| Formula | Symmetry | Case | measured | Functional | Result |
|---|---|---|---|---|---|
| ZnAg2SiTe4 | I-4 | - | - | r²SCAN+rVV10 | lattice thermal conductivity in its best direction at 300 K by the Boltzmann equation in r2SCAN 1.10 W/(m K) |
| InCsO2 | P63/mmc | - | - | DFT-r2SCAN | lattice thermal conductivity in its best direction at 300 K by the Boltzmann equation in r2SCAN 7.27 W/(m K) |
| Cd2ZnSe3 | Cmc21 | temperature: 300 | Cd2ZnSe3 (alloy, P63mc): thermal conductivity = 2.449 W/(m K) (295 K, photopyroelectric diffusivity and effusivity) | r²SCAN+rVV10 | lattice thermal conductivity in its best direction at 300 K by the Boltzmann equation in r2SCAN 4.65 W/(m K); mean lattice thermal conductivity with one isotope of each element at 300 K by the Boltzmann equation in r2SCAN 4.53 W/(m K); share of the heat-carrying phonons' scattering that is by four-phonon collisions at 300 K by the Boltzmann equation in r2SCAN 24.0 %; free path beyond which half of the heat is carried at 300 K by the Boltzmann equation in r2SCAN 177.1 nm; lattice thermal conductivity along a at 300 K by the Boltzmann equation in r2SCAN 4.30 W/(m K); lattice thermal conductivity along b at 300 K by the Boltzmann equation in r2SCAN 4.50 W/(m K) |
| clinoenstatite-type magnesium metagermanate | - | - | - | r²SCAN+rVV10 | lattice thermal conductivity in its best direction at 300 K by the Boltzmann equation in r2SCAN 19.51 W/(m K) |
| Ga2CuAsTe2 | I-4m2 | - | - | r²SCAN+rVV10 | lattice thermal conductivity in its best direction at 300 K by the Boltzmann equation in r2SCAN 15.93 W/(m K) |
| PtZnO3 | R-3 | - | - | r²SCAN+rVV10 | lattice thermal conductivity in its best direction at 300 K by the Boltzmann equation in r2SCAN 15.50 W/(m K) |
| Sc2TeSe2 | Immm | - | - | r²SCAN+rVV10 | lattice thermal conductivity in its best direction at 300 K by the Boltzmann equation in r2SCAN 7.60 W/(m K) |
| Al2BiSb | I-42d | temperature: 300, grain: 50 | - | r²SCAN+rVV10 | lattice thermal conductivity in its best direction at 300 K by the Boltzmann equation in r2SCAN 18.97 W/(m K); mean lattice thermal conductivity with one isotope of each element at 300 K by the Boltzmann equation in r2SCAN 18.40 W/(m K); share of the heat-carrying phonons' scattering that is by four-phonon collisions at 300 K by the Boltzmann equation in r2SCAN 14.9 %; free path beyond which half of the heat is carried at 300 K by the Boltzmann equation in r2SCAN 318.4 nm; lattice thermal conductivity along a at 300 K by the Boltzmann equation in r2SCAN 18.97 W/(m K); lattice thermal conductivity along b at 300 K by the Boltzmann equation in r2SCAN 18.97 W/(m K) |
| YSb3Se6 | P21/m | temperature: 300 | - | r²SCAN+rVV10 | lattice thermal conductivity in its best direction at 300 K by the Boltzmann equation in r2SCAN 2.34 W/(m K); mean lattice thermal conductivity with one isotope of each element at 300 K by the Boltzmann equation in r2SCAN 1.25 W/(m K); share of the heat-carrying phonons' scattering that is by four-phonon collisions at 300 K by the Boltzmann equation in r2SCAN 7.6 %; free path beyond which half of the heat is carried at 300 K by the Boltzmann equation in r2SCAN 18.9 nm; lattice thermal conductivity along a at 300 K by the Boltzmann equation in r2SCAN 0.76 W/(m K); lattice thermal conductivity along b at 300 K by the Boltzmann equation in r2SCAN 2.34 W/(m K) |
| MgSrCl4 | I41/a | - | - | DFT-r2SCAN | lattice thermal conductivity in its best direction at 300 K by the Boltzmann equation in r2SCAN 1.25 W/(m K) |
| chalcopyrite ZnSnP2 | I-42d | - | - | r²SCAN+rVV10 | lattice thermal conductivity in its best direction at 300 K by the Boltzmann equation in r2SCAN 41.42 W/(m K) |
| ZnMg2Te3 | Cmc21 | temperature: 300, grain: 50 | - | DFT-r2SCAN | lattice thermal conductivity in its best direction at 300 K by the Boltzmann equation in r2SCAN 11.37 W/(m K); mean lattice thermal conductivity with one isotope of each element at 300 K by the Boltzmann equation in r2SCAN 10.47 W/(m K); share of the heat-carrying phonons' scattering that is by four-phonon collisions at 300 K by the Boltzmann equation in r2SCAN 17.4 %; free path beyond which half of the heat is carried at 300 K by the Boltzmann equation in r2SCAN 212.7 nm; lattice thermal conductivity along a at 300 K by the Boltzmann equation in r2SCAN 9.20 W/(m K); lattice thermal conductivity along b at 300 K by the Boltzmann equation in r2SCAN 9.84 W/(m K) |
| Cd4TeSeS2 | I-4 | temperature: 300 | - | r²SCAN+rVV10 | lattice thermal conductivity in its best direction at 300 K by the Boltzmann equation in r2SCAN 4.12 W/(m K); mean lattice thermal conductivity with one isotope of each element at 300 K by the Boltzmann equation in r2SCAN 4.12 W/(m K); share of the heat-carrying phonons' scattering that is by four-phonon collisions at 300 K by the Boltzmann equation in r2SCAN 25.5 %; free path beyond which half of the heat is carried at 300 K by the Boltzmann equation in r2SCAN 156.0 nm; lattice thermal conductivity along a at 300 K by the Boltzmann equation in r2SCAN 4.12 W/(m K); lattice thermal conductivity along b at 300 K by the Boltzmann equation in r2SCAN 4.12 W/(m K) |
| InAsSe | P-1 | temperature: 300 | - | r²SCAN+rVV10 | lattice thermal conductivity in its best direction at 300 K by the Boltzmann equation in r2SCAN 3.84 W/(m K); mean lattice thermal conductivity with one isotope of each element at 300 K by the Boltzmann equation in r2SCAN 2.79 W/(m K); share of the heat-carrying phonons' scattering that is by four-phonon collisions at 300 K by the Boltzmann equation in r2SCAN 9.0 %; free path beyond which half of the heat is carried at 300 K by the Boltzmann equation in r2SCAN 47.4 nm; lattice thermal conductivity along a at 300 K by the Boltzmann equation in r2SCAN 3.80 W/(m K); lattice thermal conductivity along b at 300 K by the Boltzmann equation in r2SCAN 3.69 W/(m K) |
| CdHo2Te4 | Fd-3m | - | - | DFT-r2SCAN | lattice thermal conductivity in its best direction at 300 K by the Boltzmann equation in r2SCAN 2.33 W/(m K) |
| chalcopyrite magnesium silicon arsenide | - | - | - | DFT-r2SCAN | lattice thermal conductivity in its best direction at 300 K by the Boltzmann equation in r2SCAN 21.37 W/(m K) |